Hf3Si2 [P4/mbm] / r²SCAN, intrinsic part, bands filled at 300 K (remark: two meshes differ by 8) / collinear spin Hall conductivity from r2SCAN with spins parallel to the spin current: 10 ħ/e S/cm
AgSbS [Pnma] / r²SCAN+rVV10 / E_f: -0.10 eV per atom
Rb4V2O7 [C2/m] / r²SCAN+U / mass density: 3.69 g/cc / energy above the lowest-energy combination of other phases: -13 meV/atom
Cd2Nb2O7 [Fd-3m] / r2SCAN / mass density: 6.19 g/cc / energy above the lowest-energy combination of other phases: 13 meV/atom / atomization energy per atom: 5.52 eV per atom [observed: density = 6.28 g/cm³ (cubic, 298 K)]
BaY2NiO5 [Immm], temperature: 300, mass of: Ba, mass: 226.0 / Boltzmann equation in the hybrid HSE06, with Ba's mass set to 226 (remark: without scattering by spins) / κph,b (300 K, HSE06 BTE, modified mass for one atomic species): 2.59 W/(m·K) / lattice thermal conductivity along the c axis at room temperature (BTE, HSE06) with the atomic mass of one element altered: 2.14 W/(m·K)
AgAlSeS [I212121] / HSE06 with spin-orbit coupling where it matters, at 300 K / m*_DOS,h (HSE06): 1.71 m_e
CsYZnTe3 [Cmcm], (010) slab / r2SCAN / E_surf: 0.22 J m-2
CuPdSbS3 [P212121], temperature: 300 / Boltzmann equation in the hybrid HSE06 / HSE06-BTE ⟨κl⟩ at room temperature: 3.09 W/(m·K) / smallest principal value of the HSE06 BTE lattice thermal conductivity tensor at room temperature: 2.41 W/(m·K) / lattice thermal conductivity anisotropy ratio κ_max/κ_min at room temperature (BTE, HSE06): 1.81 / HSE06-BTE average phonon linewidth normalized by frequency at room temperature: 1.75 % / fractional contribution of the wave-like channel to κph at room temperature (BTE, HSE06 force constants): 4.39 %
Ta13W3 [Amm2] / r2SCAN / V/N: 17.6 Å3/atom
Ag3ZrTe4 [P-43m] / r2SCAN / calculated electronic band gap: 0.00 eV
HfVSi [P4/nmm], (112) surface / r2SCAN / E_surf: 2.56 J m-2
Zn2TaN3 [P31m] / HSE06 / calculated electronic band gap: 2.77 eV [observed: Zn2TaN3 (alloy, P63mc): band gap = 2.4 eV (film, UV-Vis absorption)]